C7H10NO5P (P-1): calculated and measured properties

Volume: calculated: r2SCAN+rVV10 8.78 Å³/atom; PET-OMAD-S+D3(BJ) (machine-learned potential) 8.776 Å³/atom; r2SCAN+D3(BJ) 8.884 Å³/atom; r2SCAN+D3(BJ)-ATM 8.962 Å³/atom; rVV10 9.067 Å³/atom; HSE06+D3(BJ) 9.097 Å³/atom | experiment: 9.23 Å³/atom (100 K, diffraction)